derived from a Pourbaix diagram (r²SCAN, with tabulated energies of ions and oxides) gives Mn6Co5Ga (space group P3m1) a maximum Pourbaix decomposition energy per Co atom at pH 14 from −0.2 to 0.2 V of 2.647 eV.